Simulation summary

Task: estimate the r²SCAN result for ScHf2Ti6N11 (C2/m).
Answer: enthalpy of formation -1.81 eV atom⁻¹

Q: What does r²SCAN+rVV10 give for Na₃Li₄Ag₂As₃ (Cc)?
A: The enthalpy of formation is -0.51 eV atom⁻¹.

Q: What does r²SCAN+rVV10 give for BaLaBiBeS₅ (P2₁2₁2₁)?
A: The enthalpy of formation is -1.68 eV atom⁻¹.

Task: estimate the r²SCAN+rVV10 result for tetragonal SiS2 (I-42d).
Answer: enthalpy of formation -0.75 eV atom⁻¹
In experiments on SiS2 (Ibam), the formation enthalpy is -250.6 kJ/mol (298 K).

Task: estimate the r²SCAN+rVV10 result for LiBiS₂ (C2/c).
Answer: enthalpy of formation -0.87 eV atom⁻¹

Task: estimate the r²SCAN result for Ti29N32 (Pmm2).
Answer: enthalpy of formation -1.81 eV atom⁻¹

Task: estimate the r²SCAN result for PbYO₂ (R3̄m).
Answer: enthalpy of formation -2.61 eV atom⁻¹

Task: estimate the r²SCAN result for Ta₄₈CrSi₁₅ (P1).
Answer: enthalpy of formation -0.40 eV atom⁻¹

Task: estimate the r²SCAN+rVV10 result for Cs₂Li₂BeAl₂As₄ (Ibam).
Answer: enthalpy of formation -0.65 eV atom⁻¹

Q: What does r²SCAN give for Be₄ZrN₄ (C2/c)?
A: The enthalpy of formation is -1.24 eV atom⁻¹.

Q: What does HSEsol give for LiCuO (I4/mmm)?
A: The enthalpy of formation is -1.28 eV atom⁻¹.
Measurements on it find a formation enthalpy of -391.1 kJ/mol (powder, 298 K, HCl solution calorimetry at room temperature).

Task: estimate the r²SCAN result for NaAu2In3 (Cmcm).
Answer: enthalpy of formation -0.31 eV atom⁻¹